Ti$_5$W$_3$ (space group Cmmm) by PET-MAD-S 1.6 (machine-learned potential) -> volume per atom 16.3 Å^3/atom
PbSc2RuO6 (space group R3), +2% biaxial strain in the (0001) plane by SevenNet-l3i5 (machine-learned potential) -> volume per atom 13.2 Å^3/atom
SrMgGaGe2 (space group I-4m2) by PBEsol -> volume per atom 22.0 Å^3/atom
AuCd2Ga (space group R3m) by PET-OMAD-S (machine-learned potential) -> volume per atom 21.1 Å^3/atom
MoS$_6$V$_2$ (space group R-3), ε_[11-20] = +1.6%, uniaxial by r2SCAN+rVV10 -> volume per atom 17.5 Å^3/atom
AgAs$_2$Ga$_3$Se$_2$ (space group P-4m2), -1.2% biaxial strain parallel to (110) by PBEsol -> volume per atom 23.3 Å^3/atom
AgGaZr$_4$ (space group I422) by HISS -> volume per atom 20.9 Å^3/atom
AcBLi$_2$SSe$_3$ (space group Cm) by HSE06 -> volume per atom 20.9 Å^3/atom
CdF$_6$InMo (space group P312) by PET-OMat-S (machine-learned potential) -> volume per atom 19.2 Å^3/atom
Nb$_2$NiRu (space group P4/mmm) by HSE06 -> volume per atom 14.7 Å^3/atom
BiHgNa$_2$ (space group Cmcm) by HSE06 -> volume per atom 29.0 Å^3/atom
Mg3CdTe4 (space group P-4m2) by PET-OMAD-S (machine-learned potential) -> volume per atom 33.6 Å^3/atom
F$_3$LiSn (space group R3m) by PET-MAD-S 1.6 (machine-learned potential) -> volume per atom 13.3 Å^3/atom
AlCaMgZn (space group F-43m), at 1.5 gigapascals by r2SCAN+D4 -> volume per atom 20.3 Å^3/atom
AlGa$_3$Sb$_4$ (space group Pmm2) by BEEF-vdW -> volume per atom 30.6 Å^3/atom
TaB (space group Cmcm), +0.75% uniaxial strain along [001] by CHGNet 0.3.0 (machine-learned potential) -> volume per atom 11.3 Å^3/atom; vs measured: unstrained TaB (Cmcm): volume = 11.21 Å³/atom (diffraction)
AgAl$_6$Cu (space group Fm-3m) by EAM (force field) -> volume per atom 16.1 Å^3/atom
InLuTe$_2$ (space group R3m) by PBEsol -> volume per atom 31.4 Å^3/atom
CN$_3$Nb$_3$Ti (space group P4mm) by PET-OMAD-S (machine-learned potential) -> volume per atom 10.4 Å^3/atom
Hg$_2$MnS$_2$Se$_2$Zn (space group P1), +3% biaxial strain parallel to (001) by r2SCAN -> volume per atom 25.6 Å^3/atom
CaPbZr2O6 (space group Imm2) by PBEsol -> volume per atom 13.4 Å^3/atom
Cs$_2$SnTe$_4$Zn$_2$ (space group C2/m) by PET-MAD-S 1.6 (machine-learned potential) -> volume per atom 36.2 Å^3/atom
HfN$_4$TiZr$_2$ (space group P3m1) by HSE06 -> volume per atom 11.2 Å^3/atom
Ge$_2$La$_2$Se (space group R-3m), at 2 gigapascals by mBEEF -> volume per atom 25.2 Å^3/atom
Br$_5$Ca$_2$IK$_2$ (space group Amm2) by PBEsol -> volume per atom 32.7 Å^3/atom
CsF$_4$KO$_2$W (space group Cm), +3% biaxial strain parallel to (001) by r2SCAN (remark: doubtful: two programs disagree under PBEsol) -> volume per atom 18.9 Å^3/atom
AgPd$_2$Sn (space group P4/mmm) by PET-OMAD-S (machine-learned potential) -> volume per atom 16.3 Å^3/atom
Al$_2$As$_2$Ga$_3$P$_3$ (space group Imm2) by r2SCAN -> volume per atom 21.3 Å^3/atom
AgAl$_2$NiRu (space group I4mm) by PBEsol -> volume per atom 13.4 Å^3/atom
Gd$_2$GeNi$_2$Si (space group P-6m2) by PET-OMat-S (machine-learned potential) -> volume per atom 18.9 Å^3/atom
MgN$_2$Sc$_4$Ti$_2$Zn (space group I4/mmm) by PBEsol -> volume per atom 16.0 Å^3/atom
MnNaSb (space group P4/nmm) by MACE-MPA-0 (machine-learned potential) -> volume per atom 26.5 Å^3/atom